{"formula": "Cd2 Se4 Te1 Zn3", "sg": "No. 44", "case": "(001) biaxial strain, ε = -3%", "xc": "PBE", "calculated electronic band gap [eV]": 0.30}
{"formula": "Al1 B1 N3 Sc1", "sg": "No. 156", "xc": "LDA", "mh* (harmonic average over directions) [m₀]": 1.317}
{"formula": "Li2Nb2O3S3", "sg": "R3", "xc": "SevenNet-l3i5 (machine-learned potential)", "remark": "without LO-TO splitting", "top zone-centre optical mode [cm^-1]": 704}
{"formula": "La1 O3 Sc1", "sg": "No. 12", "case": "under 6 GPa pressure", "xc": "PBE", "V/N [Å³ per atom]": 13.7, "experiment": "La1 O3 Sc1 (Pnma) at ambient pressure: volume 13.31 Å³/atom (diffraction)"}
{"formula": "wurtzite SnC", "sg": "No. 186", "xc": "revTPSS", "enthalpy of formation [eV atom⁻¹]": 0.68}
{"formula": "Hf3MoC4", "sg": "Pm-3m", "xc": "PBEsol", "frequency of the lowest Γ-point optical mode (negative values denote imaginary frequencies) [cm^-1]": 154.7}
{"formula": "Ge2 Ni1 Pt3 Si2", "sg": "No. 6", "case": "under uniaxial strain of -1.2% in the [001] direction", "xc": "vdW-DF-cx", "D(E) averaged from about 0.4 eV below to about 0.4 eV above EF [states/eV per atom]": 0.282}
{"formula": "SiO2", "sg": "Pna21", "case": "+1.6% uniaxial strain along [001], other dimensions held", "xc": "HSE06@PBE", "calculated electronic band gap [eV]": 7.48, "experiment": "unstrained SiO2 (amorphous, fused silica): band gap 9.0 eV (298 K)"}
{"formula": "In1 N6 Sc5", "sg": "No. 65", "case": "(100) biaxial strain, ε = -1%", "xc": "SevenNet-l3i5 (machine-learned potential)", "V/N [Å³ per atom]": 11.6}
{"formula": "Mg2 O3 Zn1", "sg": "No. 164", "xc": "LDA", "V/N [Å³ per atom]": 9.3}
{"formula": "Ni3Cu3Al2", "sg": "Pmm2", "xc": "r2SCAN+rVV10", "D(E) averaged from about 0.2 eV below to about 0.2 eV above EF [states/eV per atom]": 0.470}
{"formula": "half-Heusler YNiBi", "case": "(001) biaxial strain, ε = +3%", "xc": "PET-OMAD-S (machine-learned potential)", "energy difference ΔE with respect to the unstrained lattice [meV per atom]": 22.28, "mean in-plane stress σ∥ (positive = tensile) [GPa]": 5.103}
{"formula": "Mo3 Se8 W1", "sg": "No. 25", "case": "(010) biaxial strain, ε = +1.5%", "xc": "PBE0", "calculated electronic band gap [eV]": 1.89}
{"formula": "B2 N3 Sc1", "sg": "No. 156", "xc": "LDA", "D(E) averaged from about 0.4 eV below to about 0.4 eV above EF [states/eV per atom]": 0.423}
{"formula": "Ba1 Be1 Te2", "sg": "No. 156", "xc": "PET-OMat-S+D3(BJ) (machine-learned potential)", "frequency of the lowest Γ-point optical mode (negative values denote imaginary frequencies) [cm^-1]": 10.75}
{"formula": "Cd1 O2 Sn1", "sg": "No. 99", "case": "under 2 GPa pressure", "xc": "LDA", "V/N [Å³ per atom]": 15.1}
{"formula": "ZrO2", "sg": "P42/nmc", "case": "at 1.5 GPa", "xc": "PBEsol", "frequency of the lowest Γ-point optical mode (negative values denote imaginary frequencies) [cm^-1]": 127.9, "ε∞ (isotropic average)": 5.604, "orientationally averaged refractive index in the long-wavelength limit": 2.367, "birefringence Δn (ne − no)": -0.121, "experiment": "ZrO2 (baddeleyite, P21/c) at ambient pressure: size of the birefringence 0.07 (greatest minus least index); ZrO2 (tetragonal, P42/nmc): refractive index 2.05 (film, visible region, approximate); ZrO2 (tetragonal, P42/nmc) at ambient pressure: electronic permittivity 4.9 (orientation average)"}
{"formula": "α-Co", "sg": "No. 194", "xc": "PBEsol", "D(E) averaged from about 0.2 eV below to about 0.2 eV above EF [states/eV per atom]": 0.840, "average Fermi velocity [10⁵ m/s]": 3.783, "spin polarization around the Fermi energy [%]": -61.23, "largest on-site spin moment [μB]": 1.573, "experiment": "ordered moment 1.71 μB (powder, for Co)"}
{"formula": "Mg1 Se3 Zn2", "sg": "No. 25", "xc": "PBEsol", "calculated lowest direct bandgap [eV]": 1.391}
{"formula": "In1 N2 Sc1", "sg": "No. 156", "case": "fixed InGaN2 cell", "xc": "PBEsol", "calculated lowest direct bandgap [eV]": 1.720}
{"formula": "Ge1 Se2 Sn1", "sg": "No. 8", "xc": "HSE06", "remark": "doubtful: the step to a band edge, which was taken from another method's bands, may not hold here", "calculated electronic band gap [eV]": 0.00}
{"formula": "C1 Si1 Ti2", "sg": "No. 25", "case": "(001) biaxial strain, ε = +2.4%", "xc": "r2SCAN", "D(E) averaged from about 0.2 eV below to about 0.2 eV above EF [states/eV per atom]": 0.494, "average Fermi velocity [10⁵ m/s]": 2.510}
{"formula": "Ga1 Se2 Tl1", "sg": "No. 23", "case": "under uniaxial strain of +3% in the [010] direction", "xc": "PBE", "mh* (harmonic average over directions) [m₀]": 0.569, "energy difference ΔE with respect to the unstrained lattice [meV per atom]": 1.874, "uniaxial stress (+ tensile, − compressive) [GPa]": 0.739}
{"formula": "Ge1 Sn1", "sg": "No. 44", "xc": "SCAN", "D(E) averaged from about 0.2 eV below to about 0.2 eV above EF [states/eV per atom]": 0.084}
{"formula": "NiBi4", "sg": "P4/nbm", "xc": "MACE-MPA-0 (machine-learned potential)", "frequency of the lowest Γ-point optical mode (negative values denote imaginary frequencies) [cm^-1]": 13.06}
{"formula": "Hf3 N5 V2", "sg": "No. 166", "xc": "rev-vdW-DF2", "D(E) averaged from about 0.2 eV below to about 0.2 eV above EF [states/eV per atom]": 0.478}
{"formula": "SiGe", "sg": "P-6m2", "xc": "GFN1-xTB (tight binding)", "V/N [Å³ per atom]": 23.2}
{"formula": "Ba2 Ir1 O6 Ta1", "sg": "No. 123", "case": "(001) biaxial strain, ε∥ = +4.5%, ε⊥ = 0", "xc": "r2SCAN", "remark": "doubtful: the average over energy may be far from the value at the Fermi level itself, and can even change the other way", "D(E) averaged from about 0.2 eV below to about 0.2 eV above EF [states/eV per atom]": 0.189}
{"formula": "Cr1 Mo1 Sn2 Te6", "case": "freestanding sheet", "xc": "PBE", "E_vac − E_VBM [eV]": 4.97}
{"formula": "O8 Ti1 V3", "sg": "No. 71", "xc": "r2SCAN", "magnetic moment [Bohr magnetons per atom]": 0.25}
{"formula": "Co1 Ni1 Si4", "sg": "No. 129", "case": "shear strain of +1.8% between the [001] and [100] directions", "xc": "PBEsol", "average nearest-neighbor distance [Å]": 2.290, "minimum first-shell distance around Ni [Å]": 2.298, "longest Ni bond length in the first coordination shell [Å]": 2.363}
{"formula": "Hf1 N4 Ti2 W1", "sg": "No. 156", "case": "under 4.5 GPa pressure", "xc": "revTPSS", "calculated electronic band gap [eV]": 0.00}